Calculated properties

- rock-salt CaTe, neutral Ca monovacancy (VCa), 32-atom simulation cell: r2SCAN+D3(BJ)-ATM calculated largest energy gap near the Fermi level 1.995 eV, calculated HOMO-LUMO gap 0.000 eV [experimental value: undoped CaTe (Fm-3m): optical gap 4.1 eV]
- WMoSi4 in P2, Ge substituting for Si (site 4 of 8), 1 in 24: TPSS (remark: doubtful: it includes the strain energy of another functional's geometry) substitution energy E_sub 0.7 eV
- In2GaAs3 in P3m1, no. 156, Si substituting for As (SiAs) (site 2 of 6), 1 of 18 replaced: PBE (remark: doubtful: it includes the strain energy of another functional's geometry) substitution energy E_sub 1.5 eV
- BaSnHfZrO6 in Fmm2: PBE formation energy referenced to the Pmm2 phases of BaSnZr2O6 and BaSnHf2O6 0.173 meV/atom
- BaSrHfTiO6 in Pmmm: SevenNet-0+D3(BJ) (machine-learned potential) (remark: doubtful: the cell and its end members may not have kept one structure) formation energy referenced to the Amm2 phases of BaSrTi2O6 and BaSrHf2O6 12.99 meV/atom
- ZrSSe in P3m1, sheet, 5 layers: rev-vdW-DF2 (remark: doubtful) E_vac − E_CBM 5.4 eV
- CdZnSeTe in R3m, no. 160, (11-20) surface, 4.3 Å thick film: PBEsol calculated energy band gap 2.1 eV
- In3Ga2AlAsN5 in P3m1, no. 156: LDA (remark: doubtful: it includes the strain energy of another functional's geometry) formation energy referenced to the P3m1 phases of In3Ga2AlAs6 and In3Ga2AlN6 150.9 meV/atom
- Ba2HF3 in R3m, no. 160, (11-20) surface, 6.6 Å thick film: PBE+D3(BJ) (remark: doubtful: it includes the strain energy of another functional's geometry) surface energy 0.6 J m-2
- Ta2NbC3 in Immm, no. 71, (010) surface, 4.5 Å thick film: PBE work function Φ 3.3 eV
- O3-KCrS2, neutral S interstitial (S_{i}), 28-atom simulation cell: PBE net spin magnetic moment per cell 21 μ_B, maximum spin magnetic moment on a single atom 2.957 μ_B
- δ-H4NBr, (110) surface, 11.2 Å thick film: PBEsol E_vac − E_CBM 1.8 eV
- orthorhombic tridymite (SiO2) in C222_1, no. 20: LDA cell volume per atom 13 Å^3/atom [experimental value: volume 15.08 Å³/atom (diffraction)]
- Bi2Sb2S3Te2Se in Cm, no. 8: PBE+D3(BJ) average spacing between adjacent layers 9.057 Å
- CoNiSi2 in P21: PBEsol smallest interatomic separation 2.308 Å
- Mn2V2O7 in C2/m, no. 12: r2SCAN Debye temperature from elastic constants 453.6 K